Simulation summary

We ran BEEF-vdW on Bi2GaInS2 (Cm, monoclinic) and found that its calculated E_g is 0.50 eV.
When HfAg2SeTe2 (Cmc2_1, orthorhombic) is calculated with HSE06, the calculated E_g is 0.70 eV.
When α-PbO2 (Pbcn, orthorhombic) is calculated with HSE06, the calculated E_g is 0.35 eV. Experimentally, PbO2 (β, P42/mnm) has an optical gap of 1.7 eV.
We ran HSE06 on Pb3Sn3C4Ge2 (Cm, monoclinic) and found that its calculated E_g is 0.00 eV.
We ran r²SCAN on Cs2SiP2 (Ibam, orthorhombic) and found that its calculated E_g is 1.62 eV.
When AgY3O6 (P2/m, monoclinic) (on the lattice of La3AgO6) is calculated with PBEsol, the calculated E_g is 0.77 eV.
We ran HSE06 on NaHClF (Pmn2_1, orthorhombic) and found that its calculated E_g is 6.34 eV.
When Au2SrBa4S7O (Cm, monoclinic) (+3% biaxial strain in the (100) plane, other dimensions held) is calculated with RS-DDH, the calculated E_g is 1.51 eV.
We ran WC on HfAgNiAl (P63mc) (on the lattice of HfPdNiAl) and found that its calculated E_g is 0.00 eV.
We ran CAM-B3LYP on AlGa2InSb4 (P-42m, tetragonal) and found that its calculated E_g is 2.86 eV.
We ran LDA on shcherbinaite (V2O5) (+3% biaxial strain in the (100) plane, other dimensions held) and found that its calculated E_g is 1.84 eV. As measured, unstrained V2O5 (Pmmn) has an optical gap of 2.31 eV (powder, diffuse reflectance).
We ran r²SCAN on B2NP (Pmc2_1, orthorhombic) (-3.6% biaxial strain in the (100) plane) and found that its calculated E_g is 0.78 eV.